DFT-HSE06 run on ScRbS2 (space group R-3m) finished: volume = 24 Å³/atom; vs expt.: volume = 23.98 Å³/atom (293 K, diffraction)
DFT-PBE run on Ni3Co (space group P63/mmc) finished: volume = 11 Å³/atom
DFT-PBE run on SmN (space group P63mc) finished: volume = 19 Å³/atom; vs expt.: SmN (Fm-3m): volume = 15.89 Å³/atom (diffraction)
DFT-PBE run on Ti2OS (space group P63/mmc) finished: volume = 12 Å³/atom
DFT-r2SCAN run on MnBaGe (space group P4/nmm) finished: volume = 27 Å³/atom; vs expt.: volume = 26.93 Å³/atom (diffraction)
DFT-r2SCAN run on HfTi8C (space group R3m) finished: volume = 17 Å³/atom
DFT-r2SCAN run on VMnSi (space group Pnma) finished: volume = 13 Å³/atom
r2SCAN+rVV10 run on TbRbSe2 (space group R-3m) finished: volume = 30 Å³/atom; vs expt.: volume = 30.37 Å³/atom (153 K, diffraction)
DFT-r2SCAN run on Tc2NpSi2 (space group I4/mmm) finished: volume = 17 Å³/atom
DFT-r2SCAN run on Mg6Sr4Li2N7 (space group P3m1) finished: volume = 15 Å³/atom
r2SCAN+D4 run on Ir3Bi2AsS3 (space group C2) finished: volume = 19 Å³/atom
DFT-r2SCAN run on CuSr (space group P63/mmc) finished: volume = 31 Å³/atom
DFT-PBE run on TaCsB2O6 (space group Pmn21) finished: volume = 15 Å³/atom; vs expt.: volume = 14.41 Å³/atom (diffraction)
r2SCAN+U+rVV10 run on MnSnBr4 (space group P21212) finished: volume = 30 Å³/atom
DFT-r2SCAN run on Ra2BaUO6 (space group P-1) finished: volume = 21 Å³/atom
r2SCAN+U+rVV10 run on Mn2AsBr (space group R-3m) finished: volume = 26 Å³/atom
r2SCAN+rVV10 run on Hf5Si3B (space group P63/mcm) finished: volume = 17 Å³/atom
r2SCAN+rVV10 run on OsRhSb5Se (space group P1) finished: volume = 24 Å³/atom
DFT-r2SCAN run on Zr3Hf2N6 (space group C2/m) finished: volume = 13 Å³/atom
r2SCAN+rVV10 run on BiCaCs (space group P4/nmm) finished: volume = 44 Å³/atom
PBE0 run on CsFeO2 (space group I-42d) finished: volume = 19 Å³/atom
r2SCAN+U run on MnSr4O5 (space group R-3m) finished: volume = 17 Å³/atom
DFT-r2SCAN run on Au3Ga (space group Cmcm) finished: volume = 18 Å³/atom
DFT-PBEsol run on beta-MoB2 (space group R-3m) finished: volume = 9 Å³/atom; vs expt.: MoB2 (P6/mmm): volume = 8.36 Å³/atom (diffraction)
HSEsol run on ordered Cs0.5K0.5AuCl3 (space group Cm) finished: volume = 30 Å³/atom
DFT-r2SCAN run on IrY2Si3 (space group P6/mmm) finished: volume = 19 Å³/atom
DFT-HSE06 run on β-Zn2BaP2 finished: volume = 21 Å³/atom; vs expt.: volume = 21.37 Å³/atom (diffraction)
r2SCAN+rVV10 run on CuLiS (space group P4/nmm) finished: volume = 14 Å³/atom
r2SCAN+U run on FeLi2F4 (space group P21/c) finished: volume = 12 Å³/atom
DFT-PBE run on FeNiGa (space group P63/mmc) finished: volume = 12 Å³/atom
DFT-PBE run on CoPtF6 (space group R-3) finished: volume = 13 Å³/atom; vs expt.: volume = 12.46 Å³/atom (diffraction)
DFT-r2SCAN run on Mn2GaAl (space group P4/mmm) finished: volume = 14 Å³/atom